DFT (PBEsol) run on GeSi3 [P3m1], -1% uniaxial strain along [0001] (remark: doubtful: the gap is so narrow that the bands may be inverted) finished: m_h* (harmonic average over directions) = 0.203 m_0
GLLB-SC run on ordered Ga₀.₂₅Al₀.₇₅Sb [P4̄m2] finished: m_h* (harmonic average over directions) = 0.176 m_0
PBE+D4 run on zinc-blende boron phosphide [F4̄3m] finished: m_h* (harmonic average over directions) = 0.284 m_0
r2SCAN meta-GGA run on lithium zirconium nitride [P3̄m1], (0001) in-plane biaxial strain of +0.8% finished: m_h* (harmonic average over directions) = 0.516 m_0, strain-induced change in total energy = 1.942 meV per atom, mean in-plane stress (negative in compression) = 3.585 GPa
PBE+D3(BJ) run on antifluorite potassium telluride (remark: doubtful) finished: m_h* (harmonic average over directions) = 7.666 m_0
LAK run on Mg2SiO4 [Fd-3m], +2.4% uniaxial strain along [001] (remark: doubtful) finished: m_h* (harmonic average over directions) = 5.179 m_0
DFT-LDA run on ordered InP₀.₇₅Sb₀.₂₅ [I4̄2m] (remark: doubtful: the gap is so narrow that the bands may be inverted) finished: m_h* (harmonic average over directions) = 0.054 m_0
DFT (PBE) run on B₃N₂P [I4̄m2] (remark: doubtful) finished: m_h* (harmonic average over directions) = 0.281 m_0
DFT (PBE) run on MgBeSe₂ [P3m1] finished: m_h* (harmonic average over directions) = 0.505 m_0
PW91 run on rock-salt BaS [Fm-3m], -0.5% biaxial strain in the (001) plane finished: m_h* (harmonic average over directions) = 0.593 m_0
DFT-LDA run on TiSiC₂ [P3m1], +2% [0001] uniaxial strain, lateral dimensions fixed finished: m_h* (harmonic average over directions) = 0.327 m_0, strain-induced change in total energy = 2.472 meV per atom, uniaxial stress (+ tensile, − compressive) = 3.838 GPa
r2SCAN meta-GGA run on ZnCSe₃ [R3̄c] (remark: doubtful: the gap is so narrow that the bands may be inverted) finished: m_h* (harmonic average over directions) = 0.398 m_0
mBJ run on CdZn₂SSe₂ [I4̄m2] finished: m_h* (harmonic average over directions) = 0.451 m_0
r2SCAN+rVV10 run on cadmium telluride, at a pressure of 2 GPa finished: m_h* (harmonic average over directions) = 0.208 m_0 [expt.: CdTe (zincblende, F-43m) at ambient pressure: hole mass 0.63 m_e (300 K)]
GLLB-SC run on antiperovskite K₃IO finished: m_h* (harmonic average over directions) = 2.038 m_0
LDA (VWN) run on ordered Mg₀.₇₅Zn₀.₂₅O [Pm3̄m], (001) in-plane biaxial strain of -2% (remark: doubtful) finished: m_h* (harmonic average over directions) = 0.876 m_0
DFT-LDA run on indium phosphide, +2% biaxial strain parallel to (111), zero out-of-plane strain (remark: doubtful: the gap is so narrow that the bands may be inverted) finished: m_h* (harmonic average over directions) = 0.063 m_0 [expt.: unstrained InP (F-43m): hole mass 0.56 m_e (300 K)]
DFT (PBEsol) run on ordered Mg₀.₅Zn₀.₅Se [P3m1], (0001) in-plane biaxial strain of -0.5% finished: m_h* (harmonic average over directions) = 0.335 m_0, VRH shear modulus G = 18.95 GPa, E_VRH = 51.14 GPa, single-crystal elastic constant C11 = 84.01 GPa, single-crystal elastic constant C12 = 45.24 GPa
rSCAN run on NaYSe2 [R-3m] finished: m_h* (harmonic average over directions) = 0.463 m_0
DFT (PBE) run on frankdicksonite (barium fluoride), at a pressure of 2.5 GPa (remark: doubtful) finished: m_h* (harmonic average over directions) = 3.884 m_0
DFT-LDA run on stishovite (silica), at a pressure of 16 GPa finished: m_h* (harmonic average over directions) = 1.161 m_0, VRH shear modulus G = 233.3 GPa, E_VRH = 582.7 GPa, single-crystal elastic constant C11 = 526.8 GPa, single-crystal elastic constant C12 = 338.5 GPa [expt.: SiO2 (P42/mnm) at ambient pressure: shear modulus 220 GPa (ultrasonic sound velocities); SiO2 (stishovite (rutile structure), P42/mnm) at ambient pressure: C11 453 GPa (298 K), C12 211 GPa (298 K); SiO2 (stishovite, P42/mnm) at ambient pressure: Young's modulus 536.2 GPa]
SCAN run on GaBP₂ [P3m1], (0001) in-plane biaxial strain of +2.4% finished: m_h* (harmonic average over directions) = 0.312 m_0, strain-induced change in total energy = 14.13 meV per atom, mean in-plane stress (negative in compression) = 5.749 GPa
BLYP+D3(BJ) run on Na3As-type sodium antimonide finished: m_h* (harmonic average over directions) = 0.298 m_0
DFT (PBEsol) run on NaSrSb [P6̄2m] finished: m_h* (harmonic average over directions) = 0.243 m_0, VRH shear modulus G = 22.97 GPa, E_VRH = 55.38 GPa, single-crystal elastic constant C11 = 56.07 GPa, single-crystal elastic constant C12 = 14.50 GPa
DFT (PBEsol) run on ordered Sc₀.₅Al₀.₅N [P4/mmm], ε_[110] = -0.5%, uniaxial finished: m_h* (harmonic average over directions) = 0.267 m_0, VRH shear modulus G = 179.6 GPa, E_VRH = 427.2 GPa, strain-induced change in total energy = 0.311 meV per atom, uniaxial stress (+ tensile, − compressive) = -1.883 GPa
PBE+D3 run on rock-salt SrS [Fm-3m] finished: m_h* (harmonic average over directions) = 0.525 m_0
DFT (PBEsol) run on cristobalite-type boron phosphate [I4̄], (001) in-plane biaxial strain of +1% (remark: doubtful) finished: m_h* (harmonic average over directions) = 3.664 m_0
DFT (PBEsol) run on TiCoBi [F4̄3m] finished: m_h* (harmonic average over directions) = 0.667 m_0, VRH shear modulus G = 59.84 GPa, E_VRH = 156.8 GPa, single-crystal elastic constant C11 = 247.1 GPa, single-crystal elastic constant C12 = 83.28 GPa
DFT-LDA run on SrCa3Zn2N4 [Amm2] (remark: doubtful) finished: m_h* (harmonic average over directions) = 0.781 m_0
DFT (PBEsol) run on zircon-type hafnium silicate, at a pressure of 12 GPa (remark: doubtful) finished: m_h* (harmonic average over directions) = 2.153 m_0
DFT (PBEsol) run on fluorite calcium fluoride, (001) in-plane biaxial strain of -1% finished: m_h* (harmonic average over directions) = 1.870 m_0, strain-induced change in total energy = 2.141 meV per atom, mean in-plane stress (negative in compression) = -1.915 GPa
r2SCAN meta-GGA run on fluorite CdF2 [Fm-3m], at 3 GPa finished: m_h* (harmonic average over directions) = 2.760 m_0